Simulation summary

DFT-PBE run on tetragonal strontium iron vanadium oxide Sr2FeVO6 (space group No. 123), at the lattice parameters of Ca2FeVO6 finished: magnetic moment = 0.25 μ_B/atom
TPSS run on tetrataenite (NiFe) finished: magnetic moment = 1.60 μ_B/atom; vs experiment: Fe0.5Ni0.5 (alloy, Fm-3m): saturation moment per atom = 1.65 μB (magnetisation)
DFT (r2SCAN) run on Li3Fe3SbO8 (space group C2/m) finished: magnetic moment = 0.30 μ_B/atom
DFT (r2SCAN) run on orthorhombic manganese silver fluoride Mn2Ag2F7 (space group No. 74) finished: magnetic moment = 0.82 μ_B/atom
DFT-PBEsol run on monoclinic hafnium tungsten titanium oxide Hf2WTiO8 (space group No. 6), under biaxial strain of -2.4% in the (001) plane, other dimensions fixed finished: magnetic moment = 0.00 μ_B/atom
PBE+U run on monoclinic FeCoAs2O8 (space group No. 5) finished: magnetic moment = 0.00 μ_B/atom
MS2 run on orthorhombic tungsten niobium chromium nitride WNbCrN3 (space group No. 44) finished: magnetic moment = 0.46 μ_B/atom
rSCAN run on monoclinic Mn2SeTe (space group No. 10), +1.5% uniaxial strain parallel to [001] finished: magnetic moment = 0.00 μ_B/atom
DFT-PBE run on hexagonal Mn2PBr (space group No. 187), at the lattice parameters of Cu2PBr finished: magnetic moment = 1.57 μ_B/atom
rev-vdW-DF2 run on orthorhombic CrAlO2Cl2 (space group No. 25), +1.5% uniaxial strain parallel to [010] finished: magnetic moment = 0.50 μ_B/atom
DFT (r2SCAN) run on BaYMn2O5 (space group P4/nmm) finished: magnetic moment = 0.00 μ_B/atom; vs experiment: saturation moment per atom = 0.1056 μB (powder, magnetization)
DFT (r2SCAN) run on tetragonal bismuth ruthenium vanadium oxide Bi2RuVO6 (space group No. 123), 12 GPa (remark: doubtful) finished: magnetic moment = 0.07 μ_B/atom
DFT-PBEsol run on 1T-vanadium ditelluride (space group No. 164), at the lattice parameters of PtTe2 finished: magnetic moment = 0.54 μ_B/atom
DFT-PBEsol run on monoclinic vanadium chromium tantalum carbide V2CrTa3C6 (space group No. 12), +1.6% isotropic strain within the (100) plane finished: magnetic moment = 0.12 μ_B/atom
rev-vdW-DF2 run on CdI2-type iron(II) iodide, -1.5% isotropic strain within the (0001) plane finished: magnetic moment = 0.00 μ_B/atom
r2SCAN+D3(BJ) run on orthorhombic intermetallic LaEuAl8 (space group No. 65) finished: magnetic moment = 0.71 μ_B/atom